Within DFT (PBEsol), AlB2-type zirconium diboride is found to have an average volume per atom of 10.1 Å³/atom. In the lab, it shows a volume of 10.18 Å³/atom (diffraction).